Simulation summary

[DFT-r2SCAN] triclinic Ca3Al2Te2O12 [P1]: ΔHf = -2.44 eV atom⁻¹
[DFT-r2SCAN] cubic YMgCo4 [F-43m]: largest atom-resolved magnetic moment = 1.72 μB, net magnetization = 0.75 T, abs(P(EF)) = 65 %, energy by which FM order is favored over the best competing order = 68 meV per magnetic atom; vs measured: ordered moment 1 μB (for Co, spontaneous magnetization per Co atom)
[DFT-PBEsol] tetragonal CrNpO6 [P42/m]: volume per atom = 20.0 Å³ per atom
[DFT-r2SCAN] orthorhombic potassium triselenide [P21212]: ΔHf = -0.91 eV atom⁻¹
[DFT-PBE] monoclinic TlAgV2O6 [C2/c]: ρ_calc = 5.11 g/cm^3, ΔE vs. competing phases = -13 meV/atom, cohesive energy per atom = 5.25 eV atom⁻¹
[DFT-r2SCAN] α-silver antimony sulfide [C2/c]: ΔHf = -0.26 eV atom⁻¹; vs measured: AgSbS2 (phase not stated): formation enthalpy -103 kJ/mol, or -0.267 eV/atom (298 K, EMF)
[r2SCAN+D4] monoclinic RhIr2Te3Cl3 [C2/m]: ΔHf = -0.54 eV atom⁻¹
[DFT-PBE] orthorhombic Na3AlH4I2 [Cmcm]: magnetic moment per atom = 0.00 μB per atom
[DFT-r2SCAN] fluorite-type cobalt disilicide [Fm-3m]: ρ_calc = 5.09 g/cm^3, ΔE vs. competing phases = -82 meV/atom, cohesive energy per atom = 5.09 eV atom⁻¹, density of states at the Fermi level = 0.32 per eV per atom; vs measured: density 4.98 g/cm³ (C1), cohesive energy 341.1 kcal/mol (latent heat of sublimation)
[r2SCAN+rVV10] rhombohedral bismuth telluroiodide [R3m]: magnetic moment per atom = 0.00 μB per atom
[r2SCAN+rVV10] monoclinic KAlTe2 [C2/c]: computed energy band gap = 2.52 eV
[DFT-PBE] cubic thallium zirconium chloride [Fm-3m]: volume per atom = 30.3 Å³ per atom
[DFT-r2SCAN] Li2MgS2 [P-3m1]: computed energy band gap = 4.20 eV
[r2SCAN+rVV10] orthorhombic CaTiN2 [Pmmn]: volume per atom = 13.2 Å³ per atom; vs measured: volume 13.41 Å³/atom (293 K, diffraction)
[DFT-r2SCAN] orthorhombic Sc2RhIr4AlB2 [Cmmm]: ΔHf = -0.92 eV atom⁻¹
[DFT-PBE] hexagonal LiSc3Mg3Ga2 [P-62m]: ΔHf = -0.29 eV atom⁻¹
[r2SCAN+rVV10] cubic Cs2UHfTe6 [Fm-3m]: ΔHf = -0.98 eV atom⁻¹
[r2SCAN+rVV10] monoclinic Cs4HgBi2 [P21/m]: volume per atom = 48.9 Å³ per atom
[DFT-PBE] cubic ordered Cs0.5Rb0.5CaH3 [Fm-3m]: ρ_calc = 2.63 g/cm^3, ΔE vs. competing phases = 16 meV/atom, cohesive energy per atom = 2.28 eV atom⁻¹
[DFT-r2SCAN] KTlPb2S3 [Pm]: volume per atom = 30.6 Å³ per atom
[DFT-r2SCAN] alpha-LiErO2 (remark: 4f levels left out): computed energy band gap = 5.09 eV
[DFT-HSE06] orthorhombic RbTbCdTe3 [Cmcm] (remark: 4f levels left out): computed energy band gap = 2.24 eV
[DFT-r2SCAN] Mn4O3F5 [Imm2]: ΔHf = -2.52 eV atom⁻¹
[r2SCAN+U] trigonal Mg2MnO3 [P-3m1]: largest atom-resolved magnetic moment = 4.22 μB, net magnetization = 0.00 T, energy by which FM order is favored over the best competing order = -72 meV per magnetic atom